DFT results

* MgScRhIn3 [Pmma], Hf substituting for Sc, 1 in 4: GGA-PBEsol electronic DOS in a window of about ±0.4 eV centered on the Fermi energy 0.357 states/eV per atom
* Mo1 Ta6 W1(100) surface [#139], slab thickness = 4.6 Å: GGA-PBEsol surface energy per unit area 2.85 J/m²
* Br2 Lu1 S2 Sc1 [#25], 2D form, 1L: r2SCAN+D3(BJ) (remark: doubtful) E_vac − E_CBM 4.43 eV
* Cu2 Ni1 Ti1, thin film exposing the (010) face, thickness t ≈ 8 Å (ordered-cell indices): r2SCAN meta-GGA WF 4.11 eV
* Ce1 Si1(010) surface [#62], slab thickness = 3.8 Å: r2SCAN+SOC maximum spin magnetic moment on a single atom 0.992 Bohr magnetons, max. abs. orbital moment on a single atom 0.205 Bohr magnetons
* TaNb2Mo3 [P4/mmm], (110) surface, 4.5 Å film: SevenNet-0 (machine-learned potential) surface energy per unit area 2.39 J/m²
* Au1 Bi2 Cu3 Sn2 [#156]: GGA-PBEsol minimum optical phonon frequency ω_min at the Γ point (imaginary modes negative) 51.58 cm-1
* BaBr2 [P31m], neutral H interstitial, 27-atom cell: PBEsol+D3 calculated energy gap between occupied and unoccupied states 1.144 eV
* Cu1 Mg1 Sc1 Zn1 [#216], neutral antisite magnesium on the copper sublattice, 32-atom host supercell: SOGGA electronic DOS in a window of about ±0.4 eV centered on the Fermi energy 0.483 states/eV per atom
* Be1 Te2 Zn1 [#26]: r2SCAN+rVV10 orientationally averaged effective hole mass (harmonic average) 0.351 m₀
* ZrAuGa [F-43m], (110) surface, 4.4 Å film: HSE06 hybrid DFT E_vac − E_VBM 3.96 eV
* Ir1 Y5 Zn4(110) surface [#123], slab thickness = 7.4 Å: HSE12 (remark: doubtful: it includes the strain energy of another functional's geometry) surface energy per unit area 1.20 J/m²
* Ca1 S2 Y1(110) surface [#123], slab thickness = 11.0 Å: r2SCAN meta-GGA (remark: doubtful) WF 1.93 eV
* Ge1 Ru2 Si1 [#4]: r2SCAN meta-GGA calculated bandgap 0.19 eV; vs expt.: RuSi0.5Ge0.5 (alloy, P213): band gap 0.2 eV (electrical transport)
* TaFeAs [Pnma], neutral Ta-on-Fe antisite, 24-atom cell, from the pure elements: r2SCAN meta-GGA formation enthalpy 1.57 eV
* Mg2LaAu4Zn [R-3m]: r2SCAN+D3(BJ) calculated bandgap 0.00 eV
* Mo2 Pd3 [#139]: PET-OMat-S (machine-learned potential) heat of formation -0.06 eV atom⁻¹
* Ir2Co5 [C2/m], (001) surface, 5.6 Å film: GGA-PBEsol (remark: doubtful: two programs disagree under PBEsol) net spin moment 1.43 Bohr magnetons per atom
* Al5 Co1 Cu4(100) surface [#12], slab thickness = 20.0 Å: SG4 WF 4.08 eV
* Al8 As1 N4 P3 [#8]: GGA-PBEsol V/N 14.8 Å3/atom
* Ge1 Se2 Sn1 Te2 [#1]: GGA-PBEsol crystal density 5.300 g/cm³, nearest-neighbor distance averaged over all atoms 2.485 Å, lattice parameter a 5.847 Å, b lattice parameter 6.093 Å, unit cell dimension c 6.749 Å, mean separation ⟨d⟩ between germanium and its 4 closest neighbors 2.487 Å
* Pt7ZnCu [P312]: PET-OMAD-S (machine-learned potential) heat of formation -0.19 eV atom⁻¹
* S2 Se8 Sn4 Ti1 [#156], arsenic-on-sulfur substitution (site 2 of 2), sublattice concentration 1/6: HSE06+D3(BJ) (remark: doubtful: it includes the strain energy of another functional's geometry) substitution energy 2.06 eV
* S5 Se5 Sn4 Ti1, bismuth-on-sulfur substitution (site 1 of 5) in a sheet, sublattice concentration 1/10: r2SCAN+rVV10 (remark: doubtful) total magnetic moment per cell 0.333 Bohr magnetons, maximum spin magnetic moment on a single atom 0.244 Bohr magnetons
* Ca2 Lu3 O8 Y1 [#8]: MACE-MPA-0 (machine-learned potential) isotropic shear modulus μ (Hill approximation) 53.65 GPa, Young's modulus (Voigt–Reuss–Hill average) 141.1 GPa, maximum zone-centre vibrational frequency of the computational cell 594.1 cm-1, mixing energy relative to CaLu2O4 and CaY2O4 in the Cmcm structure 1.852 meV per atom, Poisson's ratio (Voigt–Reuss–Hill average) 0.315, polycrystalline P-wave velocity 5.279 km/s
* Cl4 F2 K2 Ru1 [#12]: PBEsol+DMFT maximum dynamically screened moment of a d shell in the paramagnetic state 1.803 Bohr magnetons, largest instantaneous d-shell moment m_inst 2.131 Bohr magnetons
* Ga1 Mo1 Ta2 Zn1 [#26]: r2SCAN meta-GGA electronic DOS in a window of about ±0.4 eV centered on the Fermi energy 0.340 states/eV per atom
* LaYCo2 [Amm2]: HSE06 hybrid DFT (remark: doubtful: it includes the strain energy of another functional's geometry) heat of formation 0.29 eV atom⁻¹
* La6As2P3S [P-1], Se substituting for P (site 2 of 2), 1 in 9: r2SCAN meta-GGA electronic DOS in a window of about ±0.4 eV centered on the Fermi energy 0.246 states/eV per atom
* La1 N2 V1(10-10) surface [#152], slab thickness = 6.4 Å: DFT-LDA (remark: doubtful: it includes the strain energy of another functional's geometry) surface energy per unit area 1.85 J/m²
* CdI2-type SnSe2: HSE12s calculated largest energy gap near the Fermi level 1.286 eV, calculated energy gap between occupied and unoccupied states 1.286 eV; vs expt.: band gap 1.0 eV
* O8 Ti1 Zr3 [#215], bismuth-on-titanium substitution, sublattice concentration 1/4: r2SCAN+D3(BJ) total magnetic moment per cell 1 Bohr magnetons, maximum spin magnetic moment on a single atom 0.159 Bohr magnetons